Crystal	Space group	System	Functional	Remark	Result	observed
NiPtF6	R-3	-1.5% biaxial strain in the (10-10) plane	HSE06	without LO-TO splitting	top zone-centre optical mode 645 cm-1	-
Sn2GeSi2	#166	-	HSE06	-	formation energy from the elements 0.17 eV per atom	-
Sc2CuGa	#123	-	SG4	doubtful	mean magnitude of the group velocity on the Fermi surface 2.956 10⁵ m/s	-
aluminum oxide	#160	+1.5% biaxial strain in the (0001) plane	PBEsol	-	lowest zone-centre optic mode frequency (negative when imaginary) 219.9 cm-1; Tr(κ_L)/3 at room temperature 16.06 W/(m·K); κ_L (⊥ c, 300 K) 15.71 W/(m·K); c-axis lattice thermal conductivity at room temperature 16.77 W/(m·K); direction-averaged lattice contribution to the thermal conductivity at room temperature with every element isotopically pure 16.07 W/(m·K)	unstrained Al2O3 (corundum, R-3c): thermal conductivity = 0.3 W/(cm K) (in the basal plane, 298 K); unstrained Al2O3 (sapphire, R-3c): thermal conductivity = 40 W/(m K) (single crystal, along c, 300 K); unstrained Al2O3 (α, R-3c): thermal conductivity = 35 W/(m K) (ceramic, 273 K)
GaAl2N3	P3m1	+1% biaxial strain in the (0001) plane	r2SCAN	-	atomic volume 10.9 Å3/atom	-
W	Pm-3n	-1.5% biaxial strain in the (001) plane	GFN1-xTB (tight binding)	-	lowest zone-centre optic mode frequency (negative when imaginary) 28.78 cm-1	-
Ge2Y2S5	#164	-	LDA	-	lowest zone-centre optic mode frequency (negative when imaginary) -53.88 cm-1	-
Sc2SbBi	#194	-	r2SCAN	-	lattice parameter a 4.210 Å; unit-cell edge length c 13.82 Å; crystallographic density D_x 6.588 g/cc; average nearest-neighbor distance ⟨d_NN⟩ 2.961 Å; distance from antimony to the closest atom in its first coordination shell 2.940 Å; distance from Sb to its farthest first-shell neighbor 2.940 Å	-
Ti3Se2	I4/mmm	-	BEEF-vdW	-	formation energy from the elements -0.90 eV per atom	-
Cu2GaAlS4	#82	-	r2SCAN	-	formation energy from the elements -0.86 eV per atom	-
SbNS2F6	#12	at 1 GPa	HSE06+D3(BJ)	-	theoretical band gap 3.46 eV	-
KAlTe2	#140	-	LDA	-	formation energy from the elements -0.79 eV per atom	-
Hg2ZnSeTe2	#44	-3.6% uniaxial strain along [100]	SOGGA11	-	theoretical direct gap E_g,dir 0.241 eV	-
Al3GaO4	#5	-	PBEsol	-	atomic volume 12.8 Å3/atom	-
AuPt2	#164	-	r2SCAN-L	-	atomic volume 16.4 Å3/atom	-
HfZrZnGa	I-4m2	-	HSE06	-	DOS within ~0.2 eV of E_F 0.558 states/eV per atom; mean magnitude of the group velocity on the Fermi surface 4.318 10⁵ m/s	-
ScGaAlN3	#156	-	PBEsol	-	static dielectric constant 37.8	-
MgAlIn2	F222	-	r2SCAN+rVV10+SOC	-	DOS within ~0.4 eV of E_F 0.373 states/eV per atom; energy relative to the composition-weighted average of MgIn3 and MgAl3 in their I4/mmm forms 66.19 meV atom⁻¹	-
NaLiZrF6	#149	-	LDA (VWN)	doubtful	average electron effective mass 5.41 mₑ	-
CaLaRu2Sn2	#99	+4.5% biaxial strain in the (001) plane, other dimensions held	PBEsol	-	DOS within ~0.2 eV of E_F 0.637 states/eV per atom; ΔE vs. the undeformed cell 56.40 meV atom⁻¹; half-trace of the in-plane stress tensor (compression negative) 7.761 GPa	-
Li3SeO4F	#215	-	HSE06+BSE	-	E_b (lowest direct exciton) 2.164 eV; excitation energy of the lowest-lying bright excitonic state 5.424 eV; real part of the complex refractive index at 589 nm with excitonic effects 1.741	-
Rb4TeSe	#123	-	PBEsol	-	lowest zone-centre optic mode frequency (negative when imaginary) 47.96 cm-1	-
CuAgZnIn	F-43m	-	HSE06	doubtful	mean magnitude of the group velocity on the Fermi surface 17.26 10⁵ m/s	-
tantala	#65	at 6 GPa	r2SCAN	-	atomic volume 13.5 Å3/atom	Ta2O5 (Pmmm) at ambient pressure: volume = 12.73 Å³/atom (diffraction)